Calculations on tetragonal Mg₂TiZn (space group P4/mmm, No. 123) with WC yield an atomic volume of 17.6 Å³ per atom.
Calculations on Sc5PtAu4 (space group P4/mmm) with PET-OMat-S (machine-learned potential) (remark: without LO-TO splitting) yield a highest phonon wavenumber at q = 0 (without LO–TO splitting) of 243 cm-1.
Calculations on cubic CrSn₁₂ (space group Im3̄, No. 204) with PBEsol yield a ρ of 7.418 g/cm^3, an average distance from each atom to its closest neighbor of 3.102 Å, an a of 8.711 Å and an average distance from the Sn site to its 11 nearest neighbors of 3.254 Å.
As measured, Ba2BiO6Ta (R-3) has a band gap of 3.2 eV (film, 40 nm, optical absorption). With evGW0@PBEsol, we obtain for rhombohedral Ba₂BiO₆Ta (at 2 gigapascals) a calculated band gap of 3.64 eV.
In the lab, unstrained Fe (Im-3m) shows a volume of 11.76 Å³/atom (298 K, diffraction). With PBEsol, we obtain for bcc Fe (space group Im-3m) (+3% biaxial strain in the (110) plane) an atomic volume of 11.2 Å³ per atom.
With r²SCAN, we obtain for Mg2ScPd9 (space group R-3m) (on the lattice of Mg2ScNi9) a calculated band gap of 0.00 eV.
With mBEEF, we obtain for monoclinic ordered Zr₀.₅Ti₀.₅Se₂ (space group P2/m, No. 10) (under biaxial strain of -3% in the (001) plane, other dimensions fixed) a calculated band gap of 0.00 eV.
Calculations on Al4As3Sb (space group R3m) (+1% uniaxial strain along [0001]) with PBEsol yield a reciprocal of the direction-averaged inverse hole effective mass of 0.246 mₑ, an E_strained − E_unstrained of 0.847 meV/atom and a uniaxial stress (+ tensile, − compressive) of 1.146 GPa.
With HSE12, we obtain for trigonal Cd₂Mg₂SSe₃ (space group P3m1, No. 156) a calculated band gap of 2.59 eV.
With HSE06, we obtain for CaGe2O5 (space group P-1) (+3% biaxial strain in the (010) plane) a longest Ca–X distance (X = first-shell neighbor) of 3.208 Å and a lattice strain perpendicular to the (010) planes of -1.568 %.
With HSE06, we obtain for orthorhombic AsIrTe (space group Pca2₁, No. 29) (uniaxial [010] strain of -1.5%) an atomic volume of 19.4 Å³ per atom.
With r²SCAN, we obtain for Y4Hf3Zr3O18 (space group Cm) an average distance from the Zr site to its 6 nearest neighbors of 2.079 Å.
Calculations on tetragonal CdHg₂MgSe₄ (space group I4̄2m, No. 121) (under biaxial strain of +2% in the (110) plane) with HSE06 yield a calculated band gap of 0.94 eV.
Calculations on trigonal Bi₂S₃ (space group P31c, No. 159) (under biaxial strain of -1.6% in the (0001) plane) with HSE06 (remark: doubtful) yield a reciprocal of the direction-averaged inverse hole effective mass of 0.581 mₑ.
With rVV10, we obtain for monoclinic Cr₂S₆Ti (space group C2/m, No. 12) a minimum distance from S to its nearest neighbors of 2.363 Å and a longest S–X distance (X = first-shell neighbor) of 2.438 Å.
When Sr2IrO4 (I41/acd) is measured, the bulk modulus is 162 GPa (20 K, synchrotron powder XRD in a diamond anvil cell with helium). With SevenNet-0 (machine-learned potential), we obtain for Sr2IrO4 (space group P2/m) a bulk modulus B0 of 75 GPa.
Calculations on Ta4SnC2Se (space group P-6m2) with HSEsol yield a calculated band gap of 0.00 eV.
With r2SCAN0, we obtain for triclinic C₃Ge₂Si₂Sn (space group P1, No. 1) (under biaxial strain of +1.2% in the (001) plane) a calculated min. direct gap of 1.316 eV.
With PBEsol, we obtain for tetragonal AlCo₂GaPd₂Ti₂ (space group P4̄m2, No. 115) an atomic volume of 13.4 Å³ per atom.
With rVV10+SOC, we obtain for VPt2SSe5 (space group P3m1) (on the lattice of TaPt2SSe5) a calculated band gap of 0.00 eV.
With PBEsol, we obtain for tetragonal Ir₂MnV (space group P4/mmm, No. 123) (remark: doubtful) a bulk modulus B0 of 290 GPa.
Calculations on rhombohedral Pb₃STe₃Zn (space group R3m, No. 160) (lattice parameters set to Cd₃ZnSTe₃ values) with HSE06 (remark: doubtful: a control may not isolate what it is meant to, or may not be quite as described) yield an absorption edge at α = 10 μm⁻¹ of 1.036 eV, a R(589 nm) of 43.49 %, an index of refraction n for 589 nm light of 4.271, an extinction coefficient at 589 nm of 1.565, an index of refraction n for 193 nm light of 1.223 and an extinction coefficient at 193 nm of 2.236.
With r²SCAN, we obtain for MnSe (space group P-3m1) (+2% biaxial strain in the (0001) plane) a magnetization M of 0.00 μB/atom.
Calculations on Sn2SeTe (space group Pmn21) with HSE06 yield a calculated band gap of 0.79 eV.
Calculations on C36H30S6 (space group P-1) with r²SCAN yield a calculated min. direct gap of 1.353 eV.
With TM, we obtain for tetragonal Ge₂HgMgP₄ (space group I4̄, No. 82) (uniaxial [001] strain of -2.4%) a reciprocal of the direction-averaged inverse hole effective mass of 0.299 mₑ, an E_strained − E_unstrained of 2.636 meV/atom and a uniaxial stress (+ tensile, − compressive) of -1.111 GPa.
With r2SCAN+D3(BJ)-ATM, we obtain for monoclinic Ag₄SSe₃Te₄Y₄ (space group Pm, No. 6) (+5.4% [001]/[010] shear strain) a reciprocal of the direction-averaged inverse hole effective mass of 0.610 mₑ, an E_strained − E_unstrained of 5.028 meV/atom and a shear component of the stress tensor of 1.083 GPa.
Calculations on triclinic AgI₆Na (space group P1̄, No. 2) with B1WC yield an atomic volume of 41.8 Å³ per atom.
With r²SCAN, we obtain for ilmenite-type CuO₃V (space group R3̄, No. 148) (uniaxial [0001] strain of +4.5%) a mean transverse strain ε_trans of -0.962 %.
Calculations on monoclinic Ag₂S₃Ti (space group Cc, No. 9) with r²SCAN yield an atomic volume of 22.6 Å³ per atom.
Calculations on triclinic MgO₈Sb₄ (space group P1̄, No. 2) with r2SCANh yield a calculated band gap of 2.72 eV.
Calculations on tetragonal Ba₄S₁₀Zr₃ (space group I4/mmm, No. 139) (uniaxial [110] strain of +3%) with r²SCAN yield an atomic volume of 26.9 Å³ per atom.